Calculated properties

| Formula | Symmetry | System | Functional | Remark | Computed energy gap [eV] | experiment |
|---|---|---|---|---|---|---|
| LiKSe | P4/nmm, tetragonal | (110) plane strained biaxially by -0.75% | HSE06 hybrid DFT | - | 3.73 | - |
| AlSrSiH | P3m1, trigonal | - | DFT (PBEsol) | - | 0.41 | band gap = 0.63 eV (powder, optical absorption) |
| MoW2 | P-3m1 | - | DFT-LDA | - | 0.00 | - |
| BeZnS2 | P-4m2 | -3.6% uniaxial strain along [001], other dimensions held | SCAN | - | 3.48 | - |
| zinc-blende GaAs | F-43m | -1.5% uniaxial strain along [001] | DFT (PBE) | doubtful: the gap is so narrow that the bands may be crossed or inverted | 0.12 | unstrained GaAs (cubic, F-43m): band gap = 1.4 eV (298 K) |
| rocksalt barium sulphide | Fm-3m, cubic | at 0.5 GPa | HSE06@PBE | - | 3.00 | BaS (rock salt, Fm-3m) at ambient pressure: band gap = 3.8 eV |
| cubic rubidium sulphide | - | +2.25% strain applied along the [001] axis | GW (G0W0 from LDA) | - | 3.50 | - |
| T2-MgAl2C2 | P-3m1 | - | r2SCAN meta-GGA | - | 2.07 | - |
| Ti2CSn | P63/mmc, hexagonal | cell parameters taken from Ti2CGe | vdW-DF-C09 | - | 0.00 | - |
| antifluorite rubidium telluride | Fm-3m, cubic | - | DFT (PBEsol) | - | 1.90 | Rb2Te (phase not stated): band gap = 3.3 eV |
| VWC2 | Pmm2, orthorhombic | - | r2SCAN meta-GGA | - | 0.00 | - |
| CaF2 | Fm-3m | - | PBE0@PBE | - | 10.30 | band gap = 12.0 eV (fluorite) |
| lithium zirconium nitride | P-3m1, trigonal | +1.6% biaxial strain parallel to (0001), zero out-of-plane strain | DFT-LDA | - | 1.78 | - |
| YAgCs2Cl6 | Fm-3m, cubic | cell parameters taken from Cs2AgSbCl6 | PBE0@PBE | - | 6.23 | - |
| β-lithium nitride | P63/mmc, hexagonal | - | B3LYP | - | 3.02 | Li3N (P6/mmm): band gap = 2.2 eV (300 K) |
| sudburyite (palladium antimonide) | P63/mmc, hexagonal | (0001) plane strained biaxially by +3% | DFT-LDA | - | 0.00 | unstrained PdSb (B8_1, P63/mmc): band gap = 0 eV (a metal, no gap) |